| crystal | symmetry | case | expt. | functional | remark | result |
|---|---|---|---|---|---|---|
| CsAgHgSe2 | I-4m2 | - | - | DFT (r2SCAN) | - | computed minimum direct energy gap 0.564 eV |
| Mg3BN3 | P4/mmm | +1.2% uniaxial strain along [001] | - | DD-r2SCANH | - | computed minimum direct energy gap 2.292 eV |
| CdSb2PbO6 | R3 | - | - | DFT (r2SCAN) | - | volume per atom 16.6 Å^3/atom |
| SrGa4O7 | C2/c | under uniaxial strain of -0.8% in the [001] direction | - | DFT (r2SCAN) | - | computed minimum direct energy gap 3.188 eV |
| Ga6AsSb5 | P3m1 | - | - | PET-OMAD-S (machine-learned potential) | without LO-TO splitting | highest-frequency Γ mode without LO–TO splitting 243 cm⁻¹ |
| rutile (titanium dioxide) | - | - | - | hybrid DFT (HSE06) | doubtful: it includes the strain energy of another functional's geometry | energy relative to anatase 29.43 meV per atom |
| CuAu-type copper indium sulfide | - | - | CuInS2 (chalcopyrite, I-42d): band gap = 1.53 eV (single crystal, 300 K, spectroscopic ellipsometry) | HSE12s | - | computed energy gap 1.35 eV |
| ScWB2 | Amm2 | - | - | r2SCAN+D3(BJ) | - | average DOS within approximately ±0.2 eV of the Fermi level 0.316 states/eV per atom; ⟨vF⟩ 5.149 10⁵ m/s; orientationally averaged unscreened plasma frequency 4.758 eV; ρ × λ (directional average) 12.76 10⁻¹⁶ Ω m² |
| Hf2RhAl3 | R-3m | - | - | PBEsol+DMFT | - | maximum long-time d-shell magnetic moment in the paramagnetic phase 0.036 μ_B; max. d-shell μ_inst 1.185 μ_B; mass enhancement factor 1.015 |
| CSe2 (carbon diselenide) | R-3c | - | - | PET-OMAD-S+D3(BJ) (machine-learned potential) | without LO-TO splitting | highest-frequency Γ mode without LO–TO splitting 1320 cm⁻¹ |
| Pd3Si | Pm-3m | at the lattice parameters of Ni3Si | - | DFT-LDA | without LO-TO splitting | highest-frequency Γ mode without LO–TO splitting 463 cm⁻¹ |
| V2MnFe | Fm-3m | - | - | DFT (r2SCAN) | doubtful | calculated density 6.673 g/cm³; average nearest-neighbor distance ⟨dNN⟩ 2.581 angstrom; a-axis lattice constant 5.960 angstrom; average nearest-neighbor distance at the 8-coordinate Mn site 2.581 angstrom |
| Cd2MnI6 | P-31m | - | - | DFT (r2SCAN) | doubtful: it includes the strain energy of another functional's geometry | heat of formation -0.91 eV per atom |
| ScInN2 | Pmmn | - | - | DFT (PBEsol) | - | heat of formation -0.91 eV per atom |
| Bi4S4Br2ICl | Fmm2 | - | - | HSE06+D3 | - | volume per atom 32.6 Å^3/atom |
| HfNbP | P-62m | - | - | DFT (PBEsol) | doubtful | e-ph resistivity at room temperature (I ∥ ab) 281.3 μΩ cm; e-ph resistivity at room temperature (I ∥ c) 84.98 μΩ cm; electron-phonon coupling parameter 1.471; electron MFP at room temperature 1.214 nm |
| LaSc3S4 | Pm-3m | -1.5% equibiaxial strain in (001) | - | WC | - | volume per atom 19.0 Å^3/atom |
| Sr2Sb2O2S3 | C2/m | +1.2% equibiaxial strain in (001) | unstrained Sr2Sb2O2S3 (P21/c): band gap = 2.44 eV (powder, diffuse reflectance) | GW (G0W0 from r2SCAN) | - | computed energy gap 1.89 eV |
| Mo2GeSi3 | P4/mmm | - | - | DFT (PBEsol) | - | lowest ω_opt(Γ) (< 0 if imaginary) 164.5 cm⁻¹; e-ph resistivity at room temperature (I ∥ ab) 19.84 μΩ cm; e-ph resistivity at room temperature (I ∥ c) 13.91 μΩ cm; electron-phonon coupling parameter 0.097; electron MFP at room temperature 32.12 nm |
| In2Al2P3As | P-4m2 | - | - | PET-OMAD-S (machine-learned potential) | - | lowest ω_opt(Γ) (< 0 if imaginary) 49.66 cm⁻¹ |
| InGa4AlNP5 | Cm | - | - | DFT (r2SCAN) | - | volume per atom 19.4 Å^3/atom |
| As2Se3 (arsenic selenide) | C2/m | -1.5% [010] uniaxial strain, lateral dimensions fixed | - | r2SCAN+D3(BJ) | - | lowest ω_opt(Γ) (< 0 if imaginary) 46.21 cm⁻¹ |
| LaZn | R-3m | - | LaZn (Pm-3m): volume = 26.37 Å³/atom (diffraction) | DFT (r2SCAN) | - | volume per atom 26.4 Å^3/atom |
| MgSn2S3 | Immm | at the lattice parameters of MgPb2S3 | - | B1WC | - | computed energy gap 0.67 eV |